LuLiS2 (No. 164) was studied in HSE, where its calculated band-gap energy equals 2.88 eV.

Within DD-r²SCANH with spin-orbit coupling, Tl2Ag2SiS4 (Fddd) is found to have a calculated band-gap energy of 2.28 eV.

BeNa2B2O5 (No. 43) was studied in r²SCAN, where its calculated density equals 2.30 g/cm3 and its atomization energy per atom equals 5.76 eV/atom.

Within r²SCAN, MgB2C2 (No. 64) is found to have a calculated density of 2.44 g/cm3, an energy relative to competing phases of -117 meV/atom and an atomization energy per atom of 6.09 eV/atom.

TaAlBa2N4 (No. 82) was studied in r²SCAN, where its magnetic moment per atom equals 0.00 μ_B/atom.

Within GGA-PBE, BiPrBa4Se4 (No. 139) (remark: 4f moments left out) is found to have a magnetic moment per atom of 0.00 μ_B/atom.

Ga2Gd (No. 131) was studied in r²SCAN, where its calculated density equals 7.72 g/cm3, its energy relative to competing phases equals 8 meV/atom, its atomization energy per atom equals 3.97 eV/atom and its total DOS at the Fermi energy equals 0.46 per eV per atom.

CrBO3 (Pnma) was studied in GGA-PBE, where its calculated density equals 4.04 g/cm3, its energy relative to competing phases equals 53 meV/atom and its atomization energy per atom equals 6.07 eV/atom.

Within HSE, InNaCs2Br6 (No. 225) is found to have a calculated smallest direct gap of 3.06 eV.

LiBS2 (No. 69) was studied in r²SCAN, where its V/N equals 22.1 A^3/atom.

Within r²SCAN+rVV10, ReF4 (Cmce) is found to have a magnetic moment per atom of 0.00 μ_B/atom.

Within r²SCAN+rVV10, MgVO3 (R-3) is found to have a largest local moment of 0.72 μB and a magnetisation μ0M of 0.00 T.

AgAlTe2 (Pna21) was studied in HSE, where its calculated band-gap energy equals 2.17 eV. In experiments on AgAlTe2 (chalcopyrite, I-42d), the band gap is 2.27 eV (direct).

CdCuLaAs2 (No. 156) was studied in r²SCAN, where its V/N equals 23.3 A^3/atom.

HgCs2O2 (No. 139) was studied in GGA-PBE, where its V/N equals 30.0 A^3/atom. Experimentally, it has a volume of 27.46 Å³/atom (diffraction).

Within r²SCAN, Au7Pt2Li3 (No. 123) is found to have a heat of formation of -0.38 eV/atom.

Within r²SCAN+rVV10, FeAgCl5 (No. 2) is found to have a magnetic moment per atom of 0.00 μ_B/atom.

Within r²SCAN, BiLa3O6 (No. 156) is found to have a calculated density of 7.40 g/cm3, an energy relative to competing phases of 46 meV/atom and an atomization energy per atom of 6.16 eV/atom.

Within DD-r²SCANH with spin-orbit coupling, Li2SiTeO6 (No. 146) is found to have a DD-r²SCANH Eg(min. direct) − Eg(fundamental) of 0.21 eV.

Within GGA-PBE, NbS2 (No. 160) is found to have a calculated band-gap energy of 0.00 eV. Measurements on NbS2 (2H, P63/mmc) find a band gap of 0 eV (a metal, no gap).

Within HSE, Hg3Li2Cs2S5 (No. 8) is found to have a calculated band-gap energy of 1.88 eV.

CsFe2AuO5 (Pmma) was studied in r²SCAN+U, where its calculated smallest direct gap equals 1.26 eV.

Ac3Fr2SbPo4 (No. 166) was studied in r²SCAN+rVV10, where its heat of formation equals -1.49 eV/atom.

Au3CaGe (No. 129) was studied in r²SCAN, where its magnetic moment per atom equals 0.00 μ_B/atom.